DFT results

We ran HSE06 on cubic Ba2MgO6U in Fm-3m, No. 225 and found that its calculated lowest direct bandgap is 3.95 eV.
When trigonal BaH12Ir2Nd2Te in P-3m1, No. 164 is calculated with r2SCAN (remark: 4f levels left out), the calculated lowest direct bandgap is 2.78 eV.
When monoclinic O5SiW in C2/c, No. 15 is calculated with HSE06, the calculated lowest direct bandgap is 3.88 eV.
We ran HSE06 on hexagonal scandium carbodiimide (Sc2(CN2)3) in P63/mcm, No. 193 and found that its calculated lowest direct bandgap is 3.92 eV.
We ran r2SCAN+rVV10 on ZrO(SeO3) in Pnma and found that its calculated lowest direct bandgap is 4.72 eV.
We ran r2SCAN on trigonal CuS6ScTi2 in P312, No. 149 and found that its calculated lowest direct bandgap is 0.61 eV.
When trigonal Mg2Ni2O9Ta2 in P-3c1, No. 165 is calculated with HSE06, the calculated lowest direct bandgap is 5.04 eV, the density is 6.97 g/cm3 and the ΔE vs. competing phases is 9 meV atom⁻¹.
We ran HSE06 on orthorhombic CsCu2NbS4 in P2221, No. 17 and found that its calculated lowest direct bandgap is 3.05 eV and its calculated Eg (with SOC) is 2.84 eV.
When zinc silicate phase IV is calculated with HSE06, the calculated lowest direct bandgap is 4.61 eV, the density is 4.53 g/cm3 and the ΔE vs. competing phases is 54 meV atom⁻¹. In experiments on Zn2SiO4 (willemite, R-3), the band gap is 5.4 eV and the density is 3.9 g/cm³.
When orthorhombic cadmium thioaluminate (CdAl2S4) in Pnma, No. 62 is calculated with r2SCAN, the calculated lowest direct bandgap is 3.06 eV. When CdAl2S4 (I-4) is measured, the band gap is 3.94 eV (single crystal, 85 K, transmittance and reflectance).
We ran HSE06 on tetragonal NiPtSn2Th2 in P-4m2, No. 115 and found that its calculated lowest direct bandgap is 0.62 eV and its calculated Eg (with SOC) is 0.29 eV.
We ran HSE06 on hexagonal MgRbSb in P63/mmc, No. 194 and found that its calculated lowest direct bandgap is 1.43 eV and its calculated Eg (with SOC) is 1.23 eV.
We ran r2SCAN on orthorhombic B3CuLa2Na2O9 in Ima2, No. 46 and found that its calculated lowest direct bandgap is 2.55 eV.
We ran HSE06 on tetragonal aluminum tantalate (AlTaO4) in I41md, No. 109 and found that its calculated lowest direct bandgap is 4.31 eV.
We ran HSE06 on tetragonal Ba2Se4Zr in P42/ncm, No. 138 and found that its calculated lowest direct bandgap is 1.21 eV and its calculated Eg (with SOC) is 1.08 eV.
We ran HSE06 on Ra4CuAsS3 in P-3m1 and found that its calculated lowest direct bandgap is 1.07 eV and its calculated Eg (with SOC) is 1.01 eV.
When Pr2Ti3O8Cl2 in Pbcn is calculated with HSE06 (remark: 4f levels left out), the calculated lowest direct bandgap is 4.71 eV.
When monoclinic H6N2Na2Te in C2/m, No. 12 is calculated with vdW-DF3-opt2, the calculated lowest direct bandgap is 1.79 eV.
We ran HSE06 on monoclinic Ag2BeS2Se2Si in C2, No. 5 and found that its calculated lowest direct bandgap is 2.99 eV.
We ran HSEsol on monoclinic BiCuO8W2 in P2/c, No. 13 and found that its calculated lowest direct bandgap is 2.25 eV, its calculated Eg (with SOC) is 1.80 eV, its density is 8.49 g/cm3 and its ΔE vs. competing phases is 30 meV atom⁻¹. Experimentally, BiCuO8W2 (P1) has a band gap of 1.8 eV (powder, UV-visible absorption). Experimentally, BiCuO8W2 (triclinic, P-1) has a smallest direct gap of 1.97 eV (powder, steady-state photoluminescence).
When calcite-type scandium borate is calculated with HSE06, the calculated lowest direct bandgap is 6.30 eV.
We ran r2SCAN+rVV10 on rhombohedral AcKTe2 in R-3m, No. 166 and found that its calculated lowest direct bandgap is 2.57 eV.
We ran HSE06 on tetragonal Al3Hf2NaO12Y2 in I41/acd, No. 142 and found that its calculated lowest direct bandgap is 6.24 eV.
When Ni6Al2O9 in P-31m is calculated with HSE06, the calculated lowest direct bandgap is 5.09 eV, the density is 5.87 g/cm3 and the ΔE vs. competing phases is 59 meV atom⁻¹.
When orthorhombic Al7As3S6 in F222, No. 22 is calculated with HSE06, the calculated lowest direct bandgap is 2.59 eV.
When tetragonal AgKNaS4Sb in I-4, No. 82 is calculated with r2SCAN+rVV10, the calculated lowest direct bandgap is 1.86 eV.
When CaBi4Si3O13 in P63 is calculated with HSE06, the calculated lowest direct bandgap is 4.88 eV.
When NaBH4 in P42/nmc is calculated with HSE06, the calculated lowest direct bandgap is 7.64 eV.
When hexagonal Cs2HfO3 in P63/mcm, No. 193 is calculated with HSE06, the calculated lowest direct bandgap is 4.56 eV, the density is 7.28 g/cm3 and the ΔE vs. competing phases is 218 meV atom⁻¹.
When Ba5Sc2Hf2O11F2 in I4/mmm is calculated with HSE06, the calculated lowest direct bandgap is 5.45 eV.
When orthorhombic HoInO3 in Pnma, No. 62 is calculated with HSE06 (remark: 4f levels left out), the calculated lowest direct bandgap is 4.23 eV and the calculated Eg (with SOC) is 4.23 eV.
We ran HSE06 on trigonal Mg4Nb2O9 in P-3c1, No. 165 and found that its calculated lowest direct bandgap is 5.27 eV.